Within DFT (PBEsol), a Hf2NiGe2(010) slab [No. 12] (3.9 Å thin film) is found to have an electronic density of states near the Fermi level (within about 0.2 eV) of 0.784 states/eV per atom. Within r²SCAN+rVV10, La2MoO6 [I41/acd] (remark: doubtful: it includes the strain energy of another functional's geometry) is found to have a formation energy per atom of -3.22 eV per atom. Within N12-SX, YPS [No. 129] is found to have a theoretical VBM–CBM gap of 0.00 eV. Na substituting for Li in Li2SrSnSe4 [I-42m] (1 in 8) was studied in HSE06 hybrid DFT, where its theoretical largest gap near EF equals 2.674 eV and its theoretical E_LUMO − E_HOMO equals 2.674 eV. Within DFT (PBEsol), a neutral N vacancy (site 1 of 5) in InGa5N5As [No. 8] (calculated in a cell of 36 atoms) is found to have an electronic density of states near the Fermi level (within about 0.4 eV) of 0.130 states/eV per atom. Within PET-OMAD-S (machine-learned potential), BaSr3Pd [No. 107] (remark: without LO-TO splitting) is found to have an ω_max(Γ) of 135 cm^-1. Within r²SCAN+rVV10, In incorporated on the Sn sublattice in SnPtS2Se2 [No. 5] (1 in every 4 substituted) is found to have a theoretical E_LUMO − E_HOMO of 0.000 eV. Within DFT (PBEsol), a BaMgSi(010) slab [No. 62] (9.5 Å thin film) is found to have a CBM depth below vacuum of 2.75 eV. Within DFT (PBEsol), BaNi3Ge2 [No. 194] is found to have an electronic density of states near the Fermi level (within about 0.4 eV) of 0.654 states/eV per atom. Within DFT-LDA, tetragonal KN3 is found to have a Voigt–Reuss–Hill shear modulus of 17.11 GPa, a Hill-averaged Young's modulus of 44.18 GPa, an elastic constant C11 of 66.13 GPa, an elastic constant C12 of 31.32 GPa, an elastic constant C13 of 21.79 GPa and an elastic constant C33 of 44.93 GPa. Measurements on it find a C13 of 11.7 GPa (ultrasonic) and a C33 of 32.3 GPa (ultrasonic). The (110) surface of NpSb2 [Cmce] (4.3 Å film) was studied in PBEsol+SOC, where its electronic density of states near the Fermi level (within about 0.4 eV) equals 1.916 states/eV per atom, its maximum site-projected spin moment equals 3.474 Bohr magnetons and its maximum absolute local orbital moment equals 3.818 Bohr magnetons. Within HSE06 hybrid DFT, Fe substituting for Co in CoPd7 [C2/m] (1 in 4) is found to have an electronic density of states near the Fermi level (within about 0.4 eV) of 0.504 states/eV per atom, a spin polarization ratio near the Fermi energy of -54.04 %, a total spin moment per cell of 20.82 Bohr magnetons and a maximum site-projected spin moment of 3.839 Bohr magnetons. Within DFT (PBEsol), S incorporated on the Te sublattice (site 4 of 5) in Sn3Ge4Se2Te5 [No. 8] (20% S doping) is found to have a theoretical E_LUMO − E_HOMO of 0.029 eV. Within r2SCAN meta-GGA, the (110) surface of In2TeS [Pmn21] (12.5 Å film) is found to have a theoretical lowest direct bandgap of 1.770 eV. Within HSE06 hybrid DFT, a neutral O vacancy (site 8 of 8) in HfSn3O8 [No. 8] (calculated in a cell of 36 atoms) is found to have an average nearest-neighbor outward relaxation at the defect site of 0.010 angstrom and a maximum displacement of a host atom from its unrelaxed position of 0.260 angstrom. Within DFT (PBEsol), a neutral Cl vacancy in Cs2LiTlCl6 [Fm-3m] (30-atom cell, from the pure elements) is found to have a defect formation enthalpy ΔHf of 1.57 eV. Within r2SCAN meta-GGA, SnZrPtSTe4Se [No. 8] is found to have a Voigt–Reuss–Hill shear modulus of 15.26 GPa, a Hill-averaged Young's modulus of 37.62 GPa, a highest zone-center phonon frequency of the computed cell of 365.0 cm^-1, a Poisson's ratio (Hill) of 0.233, an aggregate compressional wave velocity VP of 2.576 km s⁻¹ and a speed of sound (shear waves, polycrystal) of 1.520 km s⁻¹. Within SOGGA, a (100) surface slab of ScMnSi (thickness: approx. 8 Å, indexing: ordered cell, substitution: Fe for outermost Mn) is found to have an electronic density of states near the Fermi level (within about 0.2 eV) of 0.779 states/eV per atom, a spin polarization ratio near the Fermi energy of -12.68 % and a maximum site-projected spin moment of 1.925 Bohr magnetons. Within mTASK, the (11-20) surface of NaRhS2 [P-3m1] (7.2 Å film) is found to have a VBM depth below vacuum of 4.39 eV. Within r2SCAN meta-GGA, Sn incorporated on the vanadium sublattice (site 2 of 2) in Zr3V3C [No. 227] (1 in every 12 substituted) is found to have a unit-cell edge length a of 12.28 angstrom, a mean dopant–neighbour distance over the 6 closest atoms of 2.761 angstrom and a relative variation of the volume per atom of 1.588 %. Within DFT (PBEsol), the neutral C interstitial in HfCr3Ge2 [No. 194] (relative to the pure elements, supercell of 36 atoms) (remark: doubtful) is found to have a defect formation enthalpy ΔHf of 0.68 eV. Mn substituting for Co in Mo2IrCo [P4/mmm] (1 in 8) was studied in r2SCAN meta-GGA, where its electronic density of states near the Fermi level (within about 0.4 eV) equals 0.731 states/eV per atom. Within DFT (PBEsol), a ZrBi(001) slab [No. 198] (8.6 Å thin film) is found to have a surface energy σ of 1.11 J/m2. Within PET-MAD-S 1.6 (machine-learned potential), Ca2Pd6Ga [No. 12] (remark: without LO-TO splitting) is found to have an ω_max(Γ) of 280 cm^-1.